MACE-MPA-0 (machine-learned potential) run on YCuCoP2 [I-4m2, no. 119], (100) face, 3.9 Å slab finished: specific surface energy = 1.2 J/m2
PET-OMat-S (machine-learned potential) run on ScGa3O6 [R3, no. 146], neutral gallium antisite on the scandium site (GaSc), 40 atoms per supercell, pure elements as reference finished: ΔEf = 4.2 eV
GGA-PBEsol run on ReFe3, (0001) film, thickness ≈ 10 Å, indexed as {0001} in the underlying hexagonal cell, Ir substituted for the outermost Fe (remark: doubtful) finished: vacuum work function = 5.4 eV
HSE06@PBE run on rock salt MgS [Fm-3m, no. 225], (001) face, 10.4 Å slab finished: calculated E_gap = 4.0 eV
GGA-PBEsol run on SnGeCSi5 [P1, no. 1], aluminum replacing germanium (AlGe), 1 in every 4 substituted finished: average DOS within approximately ±0.4 eV of the Fermi level = 0.159 states/eV per atom
GGA-PBE run on Mg2CdZnO4 [Pm, no. 6], lithium replacing zinc (LiZn), (001) biaxial strain ε∥ = -1% (ordered-cell indexing), 1 of 4 sublattice sites (remark: doubtful: the moment doesn't fit the electron count, so bands are partly filled on this k-mesh) finished: calculated maximum gap around the Fermi energy = 1.437 eV, calculated E_LUMO − E_HOMO = 0.000 eV
r²SCAN+SOC run on Hf4C3N [R-3m] finished: average DOS within approximately ±0.4 eV of the Fermi level = 0.140 states/eV per atom
GGA-PBE run on WSSe [Cm, no. 8], sheet, 2 monolayers (remark: doubtful) finished: valence band maximum below the vacuum level = 5.0 eV
LDA run on Mo2SSe3 [P2/m], sheet, 1 layer (remark: doubtful) finished: E_vac − E_CBM = 4.4 eV
r²SCAN+SOC run on B31 RhGe, (001) face, 6.5 Å slab (remark: doubtful: it includes the strain energy of another functional's geometry) finished: specific surface energy = 1.7 J/m2
BLYP+D3(BJ) run on cubic ZnSe, (110) face, 10.0 Å slab finished: E_vac − E_CBM = 3.6 eV; vs measured: electron affinity = 4.12 eV ((110) face, photoemission ionisation energy minus band gap)
LDA run on GeBi2S2Te2 [R3m, no. 160], sheet, 1 layer thick (remark: doubtful) finished: valence band maximum below the vacuum level = 5.5 eV
GGA-PBEsol run on CoZnAsBr [R3m, no. 160], (11-20) face, 5.3 Å slab finished: specific surface energy = 0.4 J/m2
PBE0 run on GeCSi10 [P1, no. 1], neutral silicon self-interstitial (Si_i), 48-atom supercell finished: calculated maximum gap around the Fermi energy = 1.656 eV, calculated E_LUMO − E_HOMO = 1.656 eV
MACE-MPA-0 (machine-learned potential) run on InScO3 [R3c] finished: softest optical mode frequency at q = 0 (negative if unstable) = 135.2 cm^-1
GGA-PBEsol run on TiPtSi2 [Pmn2_1, no. 31], (100) face, 8.0 Å slab finished: mean nearest-neighbour distance = 2.493 angstrom, distance between the top and bottom atomic planes of the slab = 6.239 angstrom, smallest interatomic separation = 2.449 angstrom